Simulation summary

1. Tl6WO12 in R-3: DFT-HSE06 computed band gap E_g 1.37 eV
2. ordered In0.125Al0.875N in Cm, #8: DFT-HSE06 computed band gap E_g 4.57 eV
3. ordered AgIn0.5Ga0.5Se2 in I-4, #82: HSE06+D3 computed band gap E_g 1.26 eV [observed: AgIn0.5Ga0.5Se2 (alloy, I-42d): band gap = 1.4 eV (optical transmission edge)]
4. BaP3 in C2/m, #12: DD-RSH-CAM with spin-orbit coupling computed band gap E_g 1.24 eV
5. RbBaPO4 in Pnma: DFT-HSE06 computed band gap E_g 6.97 eV
6. YTaGe in P4/nmm, #129: r2SCAN+rVV10 computed band gap E_g 0.00 eV
7. Y8Al7SbO24 in P-1, no spin: r2SCAN0 computed band gap E_g 4.68 eV
8. CuCd2InS4 in I-42m, #121: DFT-HSE06 computed band gap E_g 1.50 eV
9. CaPt3O6 in Cmmm, #65: DFT-HSE06 computed band gap E_g 1.14 eV
10. HoCrO4Br in C2/m: DFT-HSE06 (remark: 4f levels left out) computed band gap E_g 1.22 eV
11. Bi2(SeO3)2(SeO4) in C2/c: G0W0 with spin-orbit coupling computed band gap E_g 5.28 eV
12. Rb2PbO2 in P-1, #2: r2SCAN+rVV10 computed band gap E_g 2.13 eV
13. Hg2GeSe4 in I-4, #82: DFT-r2SCAN computed band gap E_g 0.81 eV [observed: band gap = 1.17 eV (powder, UV-vis diffuse reflectance)]
14. RbSr23Zr4O32 in Cmmm: r2SCAN0 computed band gap E_g 1.15 eV
15. TaCu3 in P4/mmm, #123: DFT-r2SCAN computed band gap E_g 0.00 eV
16. Ga7Ta8TcF48 in P1, #1: DFT-r2SCAN computed band gap E_g 1.08 eV